Computed values

At the rev-vdW-DF2 level, V_Ge^{×} in Ba2SnGe in P2_1/m, No. 11 (simulation box of 32 atoms) shows a density of states within about 0.4 eV of the Fermi level of 0.580 states/eV per atom.

At the PBEsol level, BaCoSO in P2_1/m, No. 11 shows a largest spin moment on one atom of 1.728 μB. In experiments on BaCoSO (Cmcm), the ordered moment is 2.75 μB (for Co, at 3.5 K, by neutron diffraction, on a powder).